First-principles data

- Zr2Pt2Se5Te3 [Pm], [100] axis strained uniaxially by +1.6%: r2SCAN+rVV10 mean density of states in a window of roughly ±0.4 eV centred on EF 0.229 states/eV per atom, energy relative to the unstrained structure 1.572 meV/atom, uniaxial normal stress (compression negative) 1.257 GPa
- Fe3Co4Ni5 [P4/mmm]: MACE-MPA-0 (machine-learned potential) Hill-averaged shear modulus GH 82.68 GPa, Hill Young's modulus EH 215.8 GPa, elastic stiffness c11 241.1 GPa, elastic stiffness c12 159.5 GPa, elastic stiffness c13 149.4 GPa, elastic stiffness c33 263.4 GPa
- HfNb2Cr2N5 [Imm2]: HSE06 magnetic moment 0.41 μB per atom
- MgCdS2 [P3m1]: PET-MAD-S 1.6 (machine-learned potential) lowest zone-center optical phonon frequency (negative if imaginary) 65.64 1/cm
- C6Br6 [P21/c]: r2SCAN+D3(BJ)-ATM+SOC harmonic mean of the directional hole effective masses 2.335 m₀
- gadolinium orthovanadate (GdVO4) [I41/amd], +1.5% equibiaxial strain in (100): r2SCAN me* 1.11 m₀
- nickel tantalate (NiTa2O6) [Cmmm]: MACE-MPA-0 (machine-learned potential) (remark: not the ground state) volume 11.8 Å3/atom [observed: NiTa2O6 (P42/mnm): volume 11.33 Å³/atom (diffraction)]
- V2Re2Mo3 [C2/m]: PET-MAD-S 1.6 (machine-learned potential) lowest zone-center optical phonon frequency (negative if imaginary) 106.0 1/cm